[GAM] NaCaLaBr6 (P3, no. 143), on the lattice of NaSrLaBr6 (remark: doubtful): computed energy band gap = 1.77 eV
[HSEsol] HfZrRh2P2 (R3m, no. 160): computed energy band gap = 1.78 eV
[HSE06] beta-mercury sulfide (F-43m, no. 216), -0.5% uniaxial strain along [001]: computed energy band gap = 0.40 eV [observed: HgS (F-43m): optical gap = 0.54 eV (film, absorption edge from transmission and reflection)]
[mBEEF] TiCuAl3 (I4mm, no. 107): computed energy band gap = 0.00 eV